{"compound": "Sn₂TeSe", "space_group": "R-3m", "method": "r2SCAN", "bulk modulus K [GPa]": 48}
{"compound": "ErNi₃Si (112)", "space_group": "I4mm", "system": "ISPIN = 1", "method": "r2SCAN", "surface energy per unit area [J m⁻²]": 1.8}
{"compound": "MnSnF₄", "space_group": "P-1", "method": "r²SCAN+U", "volume [Å3/atom]": 15}
{"compound": "LiSrP₃O₉", "space_group": "P-1", "method": "r²SCAN+rVV10", "volume [Å3/atom]": 12, "experiment": "volume 12.39 Å³/atom (296 K, diffraction)"}
{"compound": "MgV₄O₁₀", "space_group": "Amm2", "system": "start: HSE06", "method": "G0W0@HSE06", "HSE06+G0W0 band gap [eV]": 2.47, "minimum spin-conserving direct band gap (HSE06+G0W0) [eV]": 2.47, "CBM exchange splitting (G0W0, HSE06 starting point) [eV]": 0.00, "VBM exchange splitting ΔEex (G₀W₀/HSE06) [eV]": 0.00}
{"compound": "CuAl2-type FeSn₂", "method": "r2SCAN", "G [GPa]": 61, "Young's modulus E [GPa]": 147}
{"compound": "Sr₂Ag₃Ga₅", "space_group": "Ibam", "method": "r2SCAN", "enthalpy of formation [eV/atom]": -0.4}
{"compound": "Magnéli phase Ti₄O₇", "method": "HSE06", "volume [Å3/atom]": 11, "experiment": "volume 10.56 Å³/atom (diffraction)"}
{"compound": "LiSnF₅", "space_group": "C2/c", "method": "the RPA on formation and cohesion (on r²SCAN's orbitals)", "remark": "from white Sn", "RPA formation energy [eV/atom]": -2.78}
{"compound": "Y₂SiSe (001)", "space_group": "I4₁/amd", "method": "r²SCAN+rVV10", "work function Φ [eV]": 3.9}
{"compound": "Mg₄Rh₃Au", "space_group": "R-3m", "method": "r2SCAN", "density [g/cm³]": 8.24, "energy above the lowest-energy combination of other phases [meV per atom]": 0, "energy of cohesion [eV/atom]": 3.87, "electronic density of states at the Fermi level N(EF) [per eV per atom]": 0.37}
{"compound": "Zn₃P₂S₈", "space_group": "P-4n2", "method": "HSE06", "volume [Å3/atom]": 22, "experiment": "volume 21.31 Å³/atom (diffraction)"}